Simulation summary

| Compound | Space group | System | Method | Remark | Result | experimental value |
|---|---|---|---|---|---|---|
| L12 Pt3Co | - | - | DFT (PBEsol) | - | mean density of states in a window of roughly ±0.2 eV centred on E_F 1.364 states/eV per atom; ⟨v_F⟩ 3.367 10⁵ m/s; spin polarization near E_F -40.00 %; maximum site-projected spin moment 1.943 Bohr magnetons | ordered moment = 1.64 μB (for Co, polarized neutron diffraction) |
| double perovskite strontium aluminum niobate | - | substitutional yttrium on the niobium site, 1-in-4 replacement | DFT (PBEsol) | doubtful: the moment doesn't fit the electron count, so bands are partly filled on this k-mesh | calculated largest energy gap near the Fermi level 2.975 eV; calculated energy separation between the highest filled and lowest empty states 0.000 eV | - |
| ReW3S4Se4 | Pmm2 | neutral sulfur-on-selenium antisite defect (site 2 of 2), 24-atom supercell, referenced to the pure elements | HSE06 hybrid DFT | doubtful: it includes the strain energy of another functional's geometry | E_form -0.44 eV | - |
| NiLa2GeO6 | C2/m | - | r2SCAN meta-GGA | not the ground state | maximum site-projected spin moment 1.675 Bohr magnetons | - |
| BeZnS2 | - | (010) film, about 12 Å thick ({10-10} on the underlying hexagonal axes), with Se for the outermost S | r2SCAN meta-GGA | - | EA 2.73 eV | - |
| CdAg2GeSe2Te2 | P1 | - | HSE06 hybrid DFT | - | calculated VBM–CBM gap 0.76 eV | - |
| Ga2Zn3Ge3N8 | P-4 | substitutional antimony on the germanium site (site 1 of 2), 8.33% Sb-doped | r²SCAN+rVV10 | - | calculated largest energy gap near the Fermi level 1.552 eV; calculated energy separation between the highest filled and lowest empty states 0.000 eV | - |
| GaN (gallium nitride) | - | substitutional gold on the gallium site, 12.5% Au-doped | r2SCAN meta-GGA | - | cell length a 3.209 Å; unit-cell parameter c 5.309 Å; avg. dopant–NN distance (4 neighbors) 2.159 Å; relative change in volume per atom 3.755 % | - |
| Ba2GeTe2F2 | P-4m2 | substitutional sulfur on the tellurium site, 1-in-8 replacement | r²SCAN+SOC | doubtful: it includes the strain energy of another functional's geometry | substitutional energy -0.36 eV | - |
| Sn4Mn6LaGe2 | P6/mmm | (10-11) surface, 4.1 Å slab | DFT (PBEsol) | - | surface energy 1.47 J/m² | - |
| MgAg2GeO4 | I-4 | - | TASK | doubtful | orientationally averaged effective hole mass (harmonic average) 2.847 m_e | - |
| Ta4Zr3C7 | C2/m | substitutional hafnium on the zirconium site (site 1 of 2), 1-in-9 replacement | HSE12 | - | mean density of states in a window of roughly ±0.4 eV centred on E_F 0.194 states/eV per atom | - |